Computed values

With HSE, we obtain for RbOH (Cmc21) a computed band gap of 5.46 eV. Calculations on tetragonal KTl₃F₄ (P4mm, No. 99) with G0W0@r2SCAN (with r2SCAN's spin-orbit coupling added) yield a computed least direct gap by G0W0 with spin-orbit coupling of 4.62 eV and a computed excess of the least direct gap over the band gap by G0W0 with spin-orbit coupling of 0.03 eV. Calculations on tetragonal Sr₂ZnO₂Cl₂ (I4/mmm, No. 139) with DD-r2SCANH with spin-orbit coupling yield a computed band gap of 4.87 eV. When it is measured, the band gap is 3.66 eV (powder, 295 K, diffuse reflectance). Calculations on hexagonal TlSbTe₂ (P6₃/mmc, No. 194) with r²SCAN yield a formation energy of -0.23 eV/atom. Calculations on hexagonal ThAl₂ (P6₃/mmc, No. 194) (wavelength: 200, thickness: 10) with r2SCAN, for the best-conducting or the mean polarisation yield an energy of the lowest plasmon for the best-conducting or the mean polarisation of 14.59 eV. Calculations on trigonal GeBr₂ (P3̄m1, No. 164) with r2SCAN+rVV10 yield a formation energy of -0.55 eV/atom. Calculations on Zr2HS3Cl3 (Cm) with r2SCAN+rVV10 yield a density of 3.00 g/cm³ and a cohesive energy of 4.68 eV/atom. With r2SCAN+rVV10, we obtain for tetragonal RbOs₂P₂ (I4/mmm, No. 139) a net magnetic moment of 0.00 μB/atom. Calculations on CsBO2 (Cmc21) with r²SCAN yield a volume of 18.5 Å³/atom. Experimentally, CsBO2 (R-3c) has a volume of 18.71 Å³/atom (diffraction). Calculations on monoclinic LiBeF₃ (C2/c, No. 15) with r2SCAN, of the electrons alone, at long wavelengths yield a birefringence of 0.005 and a refractive index of 1.397. When LiBeF3 (phase not stated) is measured, the refractive index is 1.35. Calculations on RbClO4 (F-43m) (gap: G0W0) with the Bethe-Salpeter equation (on r2SCAN's bands, from G0W0's gap) yield a computed photon energy of the first bright exciton (counted from G0W0's gap) of 8.17 eV. With GGA-PBEsol, we obtain for cubic MgHf₂Mo (Fm3̄m, No. 225) a density of 10.51 g/cm³ and a states at Fermi level of 1.04 per eV per atom. With r²SCAN, we obtain for tetragonal CaPdBN (P4/nmm, No. 129) a share of sunlight that a flat surface absorbs of 61 %, a plasmonic quality −ε1/ε2 at 532 nm of 0.00, a reflectance at 532 nm of 30 %, a transmittance of daylight through a film 10 nm thick of 52 %, a contrast of the reflectance between polarisations at 532 nm of 14 points and a ratio of the second-greatest to the greatest of the three principal plasma energies of 1. With r²SCAN, we obtain for cubic Ba₂HfSnO₆ (Fm3̄m, No. 225) a volume of 14.3 Å³/atom. Calculations on AcSb (Fm-3m) with r2SCAN+rVV10 yield a density of 7.46 g/cm³, an energy above competing phases of -331 meV/atom, a cohesive energy of 4.82 eV/atom and a states at Fermi level of 0.02 per eV per atom. With GGA-PBEsol, we obtain for cubic Sc₃AlB (Pm3̄m, No. 221) a logarithmic mean energy of the phonons that couple of 21.5 meV, a London penetration depth without defects of 104 nm, a coherence length without defects of 20 nm, a spread of the superconducting gap over the Fermi surface of 51 % and a product of λ and the phonons' mean square energy of 683 meV². Calculations on L10 FeNi with r²SCAN yield a bulk modulus of 196 GPa. Calculations on monoclinic Sn₂OF₂ (P2₁/m, No. 11) with HSE yield a computed band gap of 3.25 eV. With HSE, we obtain for orthorhombic PbO (Pnma, No. 62) a computed band gap of 2.55 eV. As measured, PbO (tetragonal, P4/nmm) has a band gap of 1.9 eV (indirect). Calculations on orthorhombic KTa₂Se₄ (Imm2, No. 44) with r²SCAN yield a computed band gap of 0.00 eV. With r²SCAN, we obtain for tetragonal Ag₂CuAsS₄ (I4̄, No. 82) a mean lattice thermal conductivity with one isotope of each element at 300 K by the Boltzmann equation in r2SCAN of 0.43 W/(m K) and a share of the heat-carrying phonons' scattering that is by four-phonon collisions at 300 K by the Boltzmann equation in r2SCAN of 38 %. Calculations on rhombohedral Li₄ZnP₂ (R3̄m, No. 166) with PBEsol, quasi-harmonic to first order yield a mean linear thermal expansion at 300 K by PBEsol of 29.7 10⁻⁶/K, a mean Grüneisen parameter at 300 K by PBEsol of 1.80 and a thermal pressure coefficient at 300 K by PBEsol of 4.44 MPa/K. With r2SCAN+rVV10, we obtain for monoclinic KWO₂N (C2/c, No. 15) a volume of 17.9 Å³/atom. With r2SCAN+rVV10, we obtain for rhombohedral Tl₃SbS₃ (R3m, No. 160) a formation energy of -0.43 eV/atom. With r²SCAN, we obtain for monoclinic NH₄OF₅ (C2, No. 5) a formation energy of -1.34 eV/atom. With r²SCAN, we obtain for Ti2O3(OH)2·2H2O (Pmn21) a formation energy of -1.92 eV/atom. Calculations on monoclinic Mg₅Ga₃ (C2/m, No. 12) with r²SCAN yield a formation energy of -0.13 eV/atom. With r²SCAN, we obtain for Mo2O5 (Cmmm) a largest atomic moment of 0.23 μB, a magnetisation of 0.00 T, a size of the spin polarisation at Fermi level of 0.0 % and a lead of parallel spins over the best other order of -12.8 meV per magnetic atom. With GGA-PBE, we obtain for tetragonal CaRhBeSi₂ (P4/nmm, No. 129) a net magnetic moment of 0.00 μB/atom. Calculations on trigonal AsTe₄I (P3m1, No. 156) with r2SCAN+rVV10 yield a net magnetic moment of 0.00 μB/atom. With r²SCAN, we obtain for LaB3O6 (C2/c) an electronic permittivity of 3.17. Calculations on trigonal CaAlSnH (P3m1, No. 156) with r2SCAN+rVV10 yield a formation energy of -0.46 eV/atom.